We ran r²SCAN on Ba₄ZnMo₃O₁₂ in Im3̄m and found that its formation energy is -2.62 eV/atom.

When Ta3W2Sb in Pmm2 is calculated with r2SCAN+rVV10, the shear modulus is 103 GPa and the Young's modulus is 269 GPa.

We ran r²SCAN on U₂Mo₂C₃ in C2/m (wavelength: 633, thickness: 10) and found that its mean absorption of a small sphere in water from 400 to 700 nm is 13.2 μm² per μm³, its mean absorption of a small sphere in water from 700 to 1350 nm is 4.5 μm² per μm³ and its mean ε2 of the transitions between bands from 800 to 2500 nm is 37.2.

We ran r²SCAN on Li₂La₂Pr₄Ga in I4mm (remark: 4f moments left out) and found that its largest atomic moment is 0.16 μB, its magnetisation is 0.00 T and its size of the spin polarisation at Fermi level is 0.00 %.

When Pd₃Ga in Pm3̄m is calculated with r²SCAN, the volume is 14.7 Å³/atom.

When magnesia is calculated with r2SCAN, at 300 K with vibrations, the volume at 300 K with vibrations by r2SCAN is 9.44 Å³ per atom. In the lab, it shows a volume of 9.35 Å³/atom (300 K, diffraction).

When PdPtS₂ in P4₂/m is calculated with HSE, the calculated band gap is 0.91 eV.

When HfTa₆Mo₅ in P4/mmm is calculated with GGA-PBEsol, the formation energy is -0.13 eV/atom.

When Cs₂HgZn₂GeTe₆ in C2/c (temperature: 300) is calculated with r²SCAN, the lattice thermal conductivity in its best direction at 300 K by the Boltzmann equation in r2SCAN is 0.38 W/(m K), the mean lattice thermal conductivity with one isotope of each element at 300 K by the Boltzmann equation in r2SCAN is 0.32 W/(m K), the share of the heat-carrying phonons' scattering that is by four-phonon collisions at 300 K by the Boltzmann equation in r2SCAN is 18.9 %, the free path beyond which half of the heat is carried at 300 K by the Boltzmann equation in r2SCAN is 20.0 nm, the lattice thermal conductivity along a at 300 K by the Boltzmann equation in r2SCAN is 0.38 W/(m K) and the lattice thermal conductivity along b at 300 K by the Boltzmann equation in r2SCAN is 0.36 W/(m K).

We ran r2SCAN+D4 on Li₂CuGaF₆ in Pnnm and found that its shear modulus is 30 GPa and its Young's modulus is 78 GPa.

When Rb₂Tl₂HgMn₅Te₈ in Pba2 is calculated with r2SCAN+rVV10, the largest atomic moment is 4.30 μB, the magnetisation is 0.00 T and the lead of parallel spins over the best other order is -216 meV per magnetic atom.

When the (021) face of CaRhSn₂ in Cmcm is calculated with r²SCAN, the surface energy is 0.82 J/m2.

We ran r²SCAN on the (0001) surface of Al2Ta6O11 in P-3m1 and found that its ionization energy is 3.70 eV.

When SrCa(O2)2 in C2/m is calculated with r2SCAN+rVV10, the volume is 13.7 Å³/atom.

When Tl₄CdNb₂O₈ in C2/m is calculated with r2SCAN with independent particles and HSE06's gap, the Abbe number is 14.3, the spread of the onset of absorption between polarisations is 0.34 eV, the electronic permittivity by independent particles is 4.37, the limiting solar efficiency of a film 500 nm thick is 1.3 % and the absorption coefficient at 589 nm is 0.00 per μm.

When K2Sn6Si2B19N19(PF6)F21 in P3 is calculated with HSE, the calculated least direct gap is 4.77 eV, the calculated band gap with spin-orbit coupling is 4.71 eV, the density is 2.23 g/cm³ and the energy above competing phases is 58 meV/atom.

We ran r²SCAN on ordered GaTe₀.₅Se₀.₅ in R3m and found that its electronic permittivity by r2SCAN is 8.36.

When trititanium pentoxide in C2/m is calculated with r²SCAN, the density is 4.35 g/cm³, the energy above competing phases is 18 meV/atom, the cohesive energy is 6.75 eV/atom and the states at Fermi level is 0.20 per eV per atom. In the lab, it shows a density of 4.21 g/cm³ (298 K) and a cohesive energy of 6.5978 eV per atom (monoclinic, 0 K).

When La₂ZnO₄ in Pnma is calculated with HSE, the lattice thermal conductivity in its best direction at 300 K by the Boltzmann equation in HSE06 is 4.33 W/(m K).

We ran derived from AMSET without the carriers' screening of phonons (r2SCAN's bands fitted to HSE06's, with spin-orbit coupling), and from the phonons' Boltzmann equation (r2SCAN+rVV10) on BiS2 in C2/m and found that its peak figure of merit with electrons at 600 K for the lattice scaled from 300 K is 0.35.

We ran r²SCAN on the (100) face of Ba₃Au₄Al₄ in Immm and found that its work function is 3.11 eV.

When K₂GeH₂ in P1̄ (wavelength: 555, thickness: 200) is calculated with r²SCAN, the redness a* is 10, the yellowness b* is 3, the chroma C* is 11, the share of sunlight that a flat surface absorbs is 70 %, the transmittance of daylight through a film 200 nm thick is 8 % and the width of the hyperbolic range of photon energy is 0.20 eV.

When barium dititanate in C2 is calculated with r²SCAN, the bulk modulus is 132 GPa.

We ran strained cells' levels (r2SCAN, without spin-orbit coupling) on TlCuO in I4̄m2 (temperature: 600, bands: hse06, carriers: electrons, doping: 19) and found that its electrons' deformation potential is 0.8 eV.